{"formula": "orthorhombic BN", "sg": "No. 42", "case": "under biaxial strain of +4.5% in the (010) plane, other dimensions fixed", "xc": "LDA", "remark": "without LO-TO splitting", "highest phonon wavenumber at q = 0 (without LO–TO splitting) [cm^-1]": 1176, "experimental value": "unstrained BN (hexagonal, P63/mmc): highest zone-centre phonon 1370 cm⁻¹ (Lorentz oscillator parameters from literature infrared data)"}